trigonal NbMo₃C₂N₂ in P3m1, No. 156, P replacing C (PC) (next to 6 Mo), 1 in 8; DFT-PBEsol; density of states within about 0.4 eV of the Fermi level 0.303 states/eV per atom
O3-NaRhO₂, under -3% of biaxial strain in the (0001) plane; DFT-PBEsol; lattice constant a 3.028 Å; lattice constant c 15.68 Å [observed: unstrained NaRhO2 (R-3m): a = 3.097, c = 15.527 Å (diffraction)]
rhombohedral Li₆AgZn in R-3m, No. 166, neutral Ag on the Zn site (AgZn), 32-atom cell, from the pure elements; DFT-PBE (remark: doubtful: it includes the strain energy of another functional's geometry); formation energy -0.19 eV
trigonal Si₅C(11-20) surface in P3m1, No. 156, 5.4 Å film; DFT-PBE; surface energy 0.88 J/m2
Pt4TeS3Se4 in P3m1, As substituting for Se (site 2 of 2), 1 in 12; DFT-PBE; calculated gap between filled and empty levels 0.000 eV
Be2BrCl3 in Cm; PBE+D3(BJ); volume 23.3 Å³/atom
ringwoodite (magnesium orthosilicate), neutral interstitial F (Fᵢ), 28-atom cell; DFT-PBEsol; net spin moment of the cell 1 μB; largest spin moment on one atom 0.532 μB
tetragonal ordered Hf₀.₅Ti₀.₅N in P4/mmm, No. 123, Zr replacing Ti (ZrTi), 25% Zr; DFT-PBEsol; lattice constant a 3.119 Å; lattice constant c 4.407 Å; mean distance from the doped site to its 6 nearest neighbours 2.257 Å; change in volume per atom 2.613 %
tetragonal Sr₂ZrRuO₆ in I4/m, No. 87, F replacing O (FO) (6-fold site), 16.7% F; HSEsol; net spin moment of the cell 1 μB; largest spin moment on one atom 0.817 μB
orthorhombic HfSnO₄(100) surface in Cmmm, No. 65, 13.6 Å film; HSE06@PBE; calculated band gap 3.15 eV
tetragonal WTiO₄(100) surface in I-4m2, No. 119, 5.9 Å film; DFT (LDA); density of states within about 0.2 eV of the Fermi level 0.397 states/eV per atom
monoclinic ZrSnTe₄ in P2/m, No. 10, sheet, 1 layer; DFT-PBE; work function 5.13 eV
YAlO3 in Pnma; PW91; calculated band gap 5.73 eV
Ge3C in P3m1; optB88-vdW; density of states within about 0.2 eV of the Fermi level 0.214 states/eV per atom; mean Fermi velocity 4.281 10⁵ m/s
orthorhombic SrCu₂O₃(100) surface in Cmmm, No. 65, 7.8 Å film; SevenNet-0 (machine-learned potential); surface energy 0.73 J/m2
monoclinic HfZrS₂Se₂ in Cm, No. 8, sheet, 1 layer; HSE06@PBE; electron affinity 4.72 eV
trigonal In₂AlAs₂Sb in P3m1, No. 156, neutral missing Sb atom (VSb), 24-atom cell; DFT (LDA) (remark: doubtful); net spin moment of the cell 0.000 μB; largest spin moment on one atom 0.000 μB
CsCl-type ScAl; DFT-PBEsol; volume 18.7 Å³/atom
monoclinic Y₂Sc₂AlIn₃N₈ in P2, No. 3; DFT-PBE; volume 12.6 Å³/atom
Sb₂SSeTe, neutral missing Te atom (VTe) (3-fold site) in a sheet, 20-atom cell; PBE0@PBE (remark: doubtful); ionization potential 5.34 eV
CdI2-type hafnium diselenide, sheet, 4 layers; PBE+D3(BJ); electron affinity 5.08 eV
orthorhombic VGeSn(010) surface in Fdd2, No. 43, 11.2 Å film; DFT-PBEsol; mean distance to the nearest neighbour 2.599 Å; distance between the film's outermost nuclei 9.731 Å; shortest distance between two atoms 2.492 Å
hexagonal TaMoSe₄ in P-6m2, No. 187, neutral interstitial O (Oᵢ), 24-atom cell; PBE+D3(BJ); largest shift of a host atom 0.490 Å
4H hexagonal silver(10-10) surface, 5.1 Å film; DFT-PBEsol (remark: doubtful); density of states within about 0.2 eV of the Fermi level 0.315 states/eV per atom
body-centered cubic niobium(001) surface, 11.6 Å film; DFT-r2SCAN; density of states within about 0.2 eV of the Fermi level 1.214 states/eV per atom
orthorhombic ordered Si₀.₅Ge₀.₅(100) surface in Iba2, No. 45, 6.8 Å film, hydrogen-capped; MACE-MPA-0 (machine-learned potential); surface energy relative to the bulk and H2 molecules 0.103 J/m²
rhombohedral TaSiC₂ in R3m, No. 160, neutral interstitial H (Hᵢ), 28-atom cell; DFT-r2SCAN; density of states within about 0.4 eV of the Fermi level 0.291 states/eV per atom
silicon-I; DFT-PBE; shear modulus (Hill average) 62.12 GPa; Young's modulus (Hill average) 151.1 GPa; elastic constant C11 152.5 GPa; elastic constant C12 56.69 GPa; elastic constant C44 73.89 GPa; Poisson's ratio (Hill average) 0.216 [observed: shear modulus 66.6 GPa (isotropic aggregate from single-crystal data), Young's modulus 163 GPa (single crystal, listed for {111} crack plane), C11 165.7 GPa (cubic, single crystal), C12 64 GPa (single crystal, 300 K), C44 79.6 GPa (single crystal, 298 K, adiabatic), Poisson's ratio 0.22 (diamond, single crystal)]
trigonal ordered MgS₀.₅Te₀.₅(11-20) surface in P3m1, No. 156, 10.7 Å film; DFT-HSE06; ionization potential 6.19 eV
rhombohedral In₄Ga₄As₄BiSb₃ in R3m, No. 160; r²SCAN+D3(BJ)-ATM; volume 28.7 Å³/atom
monoclinic ordered Hf₀.₅Zr₀.₅O₂ in Pc, No. 7; PET-OMat-S (machine-learned potential); volume 11.9 Å³/atom
hcp rhenium(11-20) surface in P6₃/mmc, No. 194, 4.1 Å film; PET-MAD-S 1.6 (machine-learned potential); surface energy 3.46 J/m2